DFT results

Formula; Symmetry; Case; Functional; Result; experiment
Nb10Ti(001) surface; C2/m; 6.2 Å film; DFT (PBEsol); density of states within about 0.2 eV of the Fermi level 1.105 states/eV per atom; -
Ca2Pb; Pnma; (100) surface, 11.0 Å film; HSEsol; calculated smallest direct gap 0.898 eV; bulk Ca2Pb (Pnma): band gap 0.46 eV (temperature dependence of resistivity)